Calculated properties

formula; symmetry; system; measured; functional; theoretical band gap [eV]
ordered AlP₀.₅As₀.₅; #156; (11-20) surface plane, 4.0 Å thick film; -; HSE06@PBE; 2.86
Sn; -; (110) film, ~12 Å thick, outermost Sn replaced by In; -; WC; 0.00
GaBa₃N₃; -; (0001) film, thickness ≈ 8 Å, indices referred to the ordered cell; -; PBE; 0.60
AuSn2; Pbca; (001) surface, 17.7 Å film; bulk AuSn2 (Pbca): band gap 0 eV (a metal, no gap); PBEsol; 0.00
NaLaOSe; R3m; (11-20) surface, 6.0 Å film; -; r²SCAN; 2.24
GaInNAs; #156; (11-20) surface plane, 5.6 Å thick film; -; PBEsol; 0.46
orthorhombic PdGe; -; (001) surface plane, 6.3 Å thick film; -; r²SCAN; 0.00
4H-SnS₂; -; sheet, number of layers: 2; bulk SnS2 (4-layer polytype, P63mc): band gap 2.22 eV (optical absorption); HSE06+D3(BJ); 2.26
ordered Ba₀.₅Ca₀.₅TiO₃; #123; -; -; B3LYP; 3.59
W3Te5S; Cm; -; -; HSE06@PBE; 1.24
zinc-blende CdSe; -; (110) surface plane, 12.9 Å thick film; bulk CdSe (zincblende, F-43m): band gap 1.7 eV (300 K); PBE0@PBE; 2.65
LaNbO4; I41/a; (001) surface, 11.5 Å film; LaNbO4 (C2/c): optical gap 4.35 eV (from a fit that allows for excitons, at an unstated temperature, by diffuse reflectance, on a powder); HSE06@PBE; 5.92
ordered Ga₀.₂Al₀.₈P; #44; -; -; r²SCAN; 1.91
W₃Nb₅C₈; #139; -; -; PBEsol; 0.00
HgZnTe2; P3m1; (11-20) surface, 8.9 Å film; -; HSE06; 2.04
Lu2Si2O7; C2/m; -; optical gap 7.15 eV (10 K, exciton peak in synchrotron VUV luminescence excitation); HSE06@PBE; 6.62
rock-salt HfN; -; (110) surface plane, 9.5 Å thick film; bulk HfN (Fm-3m): band gap 0 eV (a metal, no gap); LDA; 0.00
ordered Sc₀.₇₅Al₀.₂₅N; #221; -; -; PBE; 0.42
Sb₂Se₂Te; #160; sheet, number of layers: 2; -; HSE06; 0.57
half-Heusler YAuSn; F-43m; (110) surface, 7.0 Å film; -; HSE06; 0.00
Cd₂MgSe₃; #186; -; -; HSE06@PBE; 1.79
LiSbSe2; Cm; (010) surface, 8.6 Å film; -; HSE06@PBE; 0.82
ordered Ge₀.₅Si₀.₅O₂; #31; (100) surface plane, 5.5 Å thick film; -; PBE0@PBE; 5.74
Cs₃BrI₂; #65; (100) surface plane, 6.3 Å thick film; -; PBEsol; 3.44